Simulation summary

rock-salt SiC in Fm$\bar{3}$m, cubic by DFT-PBE => electronic density of states near the Fermi level (within about 0.2 eV) 0.148 states/eV per atom
CuSrN in P6$_3$/mmc, hexagonal by DFT-PBE => volume 16 Å3/atom [experiment: CuSrN (Pnma): volume 17.92 Å³/atom (diffraction)]
Ag3ClBr2 in P-3m1 by GFN1-xTB (tight binding) => compression modulus 56 GPa
Sb$_2$S$_3$ in R$\bar{3}$m, rhombohedral, under biaxial strain of -2.4% in the (0001) plane by PET-OMat-S+D3(BJ) (machine-learned potential) => volume 23 Å3/atom [experiment: unstrained Sb2S3 (Pnma): volume 24.16 Å³/atom (diffraction)]
Ga3AlO6 in Cm, +0.8% biaxial strain in the (001) plane by DFT-PBEsol => energy difference ΔE with respect to the unstrained lattice 1.264 meV per atom, mean in-plane normal stress in the tension-positive convention 2.759 GPa
rock-salt ZrN in Fm-3m by DFT-PBE => C$_{44}$ 116.7 GPa [experiment: C44 138 GPa (rock salt)]
ordered In$_4$Ge$_{0.5}$Si$_{0.5}$O$_8$ in P$\bar{1}$, triclinic, under 2 GPa by DFT-PBE => m$_e$* 0.21 m_0
SnAl$_5$Gd$_2$Ba$_3$ in P$\bar{6}$m2, hexagonal by PBE+U => formation energy from the elements -0.2 eV/atom